First-principles data

Task: estimate the LDA result for CaAg in Cmcm.
Answer: average volume per atom 24.7 A^3/atom
In the lab, it shows a volume of 27.22 Å³/atom (diffraction).

Q: What does revPBE give for WSiC2 in No. 115?
A: The average volume per atom is 12.0 A^3/atom.

Q: What does r2SCAN+SOC give for PtCs2ClF5 in No. 107?
A: The average volume per atom is 22.1 A^3/atom.

Task: estimate the MACE-MPA-0 (machine-learned potential) result for TaRuCoAl in P4mm.
Answer: average volume per atom 14.0 A^3/atom

Task: estimate the GFN1-xTB (tight binding) result for Al3Ga3As2P4 in No. 8.
Answer: average volume per atom 22.1 A^3/atom

Task: estimate the PET-OMat-S (machine-learned potential) result for ordered In0.5Ga0.5As in No. 26.
Answer: average volume per atom 26.6 A^3/atom

Task: estimate the PBEsol result for nickel (Ni).
Answer: average volume per atom 10.4 A^3/atom
Experimentally, it has a volume of 10.94 Å³/atom (293 K, diffraction).

Task: estimate the PET-OMat-S (machine-learned potential) result for intermetallic Ag3Cd in No. 194.
Answer: average volume per atom 18.6 A^3/atom

Q: What does PET-OMat-S (machine-learned potential) give for the zirconium niobium nitride Zr2NbN3 in No. 71?
A: The average volume per atom is 11.7 A^3/atom.

Q: What does LDA give for In2AlAsSb2 in Imm2?
A: The average volume per atom is 29.6 A^3/atom.

Task: estimate the MACE-MPA-0 (machine-learned potential) result for intermetallic NiAgIn in No. 156.
Answer: average volume per atom 16.5 A^3/atom

Task: estimate the MACE-MPA-0 (machine-learned potential) result for Fe6PtGe in P4/mmm.
Answer: average volume per atom 12.6 A^3/atom